DFT results

## BiSbSe2Te (space group R3m), 2D form, 3 layers
PBE+D3 results
conduction band minimum below the vacuum level: 4.77 eV

## C54 TiSi2 (space group Fddd), (001) face, 6.4 Å film
GGA-PBE results
calculated energy gap: 0.00 eV
experiment: bulk TiSi2 (Fddd): band gap = 0 eV (a metal, no gap)